CuSO3 (C2/m) by LDA+U -> maximum site-projected spin moment 0.549 Bohr magnetons
perovskite gadolinium chromite(0 0 1) surface, 10.5 Å thick film by DFT (PBEsol) (remark: not the ground state) -> maximum site-projected spin moment 6.883 Bohr magnetons
CsCaMnCl6 (C2), (100) surface, 6.9 Å film by HSE12 -> maximum site-projected spin moment 3.820 Bohr magnetons
BaTl2S2 (R-3m), Zn substituting for Tl, 1 in 14 by r2SCAN+rVV10 (remark: doubtful: differences from other cells or methods may come from unequal k-meshes, smearings or other settings) -> maximum site-projected spin moment 0.101 Bohr magnetons
MnSn2 (I4/mcm) by r2SCAN meta-GGA -> maximum site-projected spin moment 3.771 Bohr magnetons; vs experiment: ordered moment = 2.33 μB (for Mn)
Sc5IrIn4(1 1 0) surface (P4/mmm), 4.5 Å thick film by r2SCAN meta-GGA -> maximum site-projected spin moment 0.000 Bohr magnetons
KIn5S8 (C2/m), neutral In vacancy (site 3 of 3), 28-atom supercell by DFT (PBEsol) (remark: doubtful: the cell, or its vacuum, may be too small for this result) -> maximum site-projected spin moment 0.232 Bohr magnetons
BaMnPtO6 (P312), (11-20) surface, 10.2 Å film by HSE06 hybrid DFT -> maximum site-projected spin moment 2.678 Bohr magnetons
U2O2Te (I4/mmm) by r2SCAN meta-GGA -> maximum site-projected spin moment 2.711 Bohr magnetons
α-sodium cobalt oxide(11-20) surface, 5.8 Å thick film by DFT (PBEsol) -> maximum site-projected spin moment 1.495 Bohr magnetons
Ba3LaFe2O9 (P-3m1) by HSE06 hybrid DFT -> maximum site-projected spin moment 3.242 Bohr magnetons
CdCl2-type cobalt(II) chloride, freestanding sheet, thickness of 3 layers by DFT-LDA -> maximum site-projected spin moment 2.380 Bohr magnetons
CaV2O5 (P21/m) by r2SCAN+rVV10 -> maximum site-projected spin moment 0.757 Bohr magnetons
SrVP2O8 (C2/m) by LDA+U -> maximum site-projected spin moment 0.988 Bohr magnetons
KMnSbI6(11-20) surface (P312), 7.6 Å thick film by DFT (PBEsol) (remark: doubtful: the result may have an error that comes from the set-up or the analysis) -> maximum site-projected spin moment 4.309 Bohr magnetons
Ra2FeTaO6 (Fm-3m) by PBEsol+U (remark: not the ground state) -> maximum site-projected spin moment 4.255 Bohr magnetons
double perovskite La2FeCoO6 (R-3) by HSEsol -> maximum site-projected spin moment 4.118 Bohr magnetons
Mo4ReS9Te (Cm), freestanding sheet, 1 layer thick by HSE06+D3(BJ) -> maximum site-projected spin moment 0.562 Bohr magnetons
scheelite yttrium niobate, Te on the Nb site, 25% Te doping by r2SCAN+rVV10 (remark: doubtful: the cells may differ in a second way, such as a distortion that only some of them made, so their differences needn't come from the stated change) -> maximum site-projected spin moment 0.191 Bohr magnetons
CeC3O6H3 (R3m), neutral H vacancy, 26-atom supercell by DFT (PBEsol) -> maximum site-projected spin moment 0.849 Bohr magnetons
YIr2O6(11-20) surface (P-31m), 7.8 Å thick film by DFT-LDA (remark: not the ground state; doubtful: the cells may differ in a second way, such as a distortion that only some of them made, so their differences needn't come from the stated change) -> maximum site-projected spin moment 0.001 Bohr magnetons
vanadium(III) oxide (R-3) by HSE03 -> maximum site-projected spin moment 1.729 Bohr magnetons; vs experiment: V2O3 (C2/c): ordered moment = 1.2 μB (for V, neutron diffraction)
Ba2LaRuO6 (P-1), Lu on the Ba site, 1 of 6 replaced by AM05 (remark: not the ground state; doubtful: differences from other cells or methods may come from unequal k-meshes, smearings or other settings) -> maximum site-projected spin moment 1.713 Bohr magnetons
copper metasilicate (Pmma) by PBEsol+SOC (remark: not the ground state) -> maximum site-projected spin moment 0.634 Bohr magnetons, max. abs. orbital moment on a single atom 0.035 Bohr magnetons
wolframite-type iron(II) tungstate(0 0 1) surface, 4.9 Å thick film by BEEF-vdW -> maximum site-projected spin moment 3.505 Bohr magnetons
CsVSe2 (C2/c) by r2SCAN meta-GGA -> maximum site-projected spin moment 1.877 Bohr magnetons
CuBS2 (I-42d), Au substituting for B, 1 in 8 by DFT-LDA -> maximum site-projected spin moment 0.000 Bohr magnetons
VSn4Se10 (C2/m), freestanding sheet, 1 layer thick by HSE06+D3(BJ) -> maximum site-projected spin moment 1.739 Bohr magnetons
CuHgF5 (C2/m) by r2SCAN+D3(BJ)-ATM -> maximum site-projected spin moment 1.128 Bohr magnetons
Rb4K2Fe2O5 (Cm) by r2SCAN meta-GGA -> maximum site-projected spin moment 3.254 Bohr magnetons
Rb2CdSn (Cmcm), neutral Sn vacancy, 32-atom cell by HSE06 hybrid DFT -> maximum site-projected spin moment 0.000 Bohr magnetons
FeAs4 (C2/m), (010) surface, 11.2 Å film by HSE12s -> maximum site-projected spin moment 3.299 Bohr magnetons